Calculations on HfMoNiSi2 in #119 with vdW-DF-C09 yield a cell volume per atom of 15.0 Å³/atom.
Calculations on InAlPSb in R3m with HSE06 yield a cell volume per atom of 27.4 Å³/atom.
Calculations on Ba5Se4SrTe2 in #12 with BEEF-vdW yield a cell volume per atom of 39.0 Å³/atom.
Calculations on K3O8V in #121 with MACE-MPA-0 (machine-learned potential) yield a cell volume per atom of 15.5 Å³/atom.
With SevenNet-0 (machine-learned potential), we obtain for PtPd3Mn4 in I4/mmm (-2.4% uniaxial strain along [100]) a cell volume per atom of 15.2 Å³/atom.
With rVV10, we obtain for palladium diselenide (PdSe2) in #14 (under biaxial strain of +2% in the (001) plane) a cell volume per atom of 23.1 Å³/atom. In the lab, unstrained PdSe2 (Pbca) shows a volume of 21.20 Å³/atom (diffraction).
Calculations on O6Pb3Sn in #148 with MACE-MPA-0 (machine-learned potential) yield a cell volume per atom of 15.1 Å³/atom.
Calculations on C4Hf2MoTa in #139 with PBEsol yield a cell volume per atom of 11.3 Å³/atom.
With HSE06, we obtain for MnNi in #59 a cell volume per atom of 10.2 Å³/atom. In the lab, MnNi (P4/mmm) shows a volume of 11.89 Å³/atom (diffraction).
With PBEsol, we obtain for CdH6NaSc in #174 a cell volume per atom of 9.7 Å³/atom.
With r2SCAN+rVV10, we obtain for InNi5 in #65 a cell volume per atom of 11.8 Å³/atom.
With HSE06, we obtain for PdRu4Si5 in #123 a cell volume per atom of 12.6 Å³/atom.